DFT results

With PBEsol+DMFT, we obtain for ZrPdAl in P63/mmc a calculated electronic band gap of 0.00 eV.

With SCAN0, we obtain for Na₂CsP in R3m a calculated electronic band gap of 1.31 eV.

With r²SCAN+SOC, we obtain for In₂Ru₃Ta in P4/mmm a calculated electronic band gap of 0.00 eV.

In the lab, GaP (P63mc) shows a band gap of 2.19 eV (nanostructure, film, 10 K, photoluminescence excitation). With MGGAC, we obtain for wurtzite GaP in P63mc (-2.25% biaxial strain in the (11-20) plane) a calculated electronic band gap of 1.68 eV.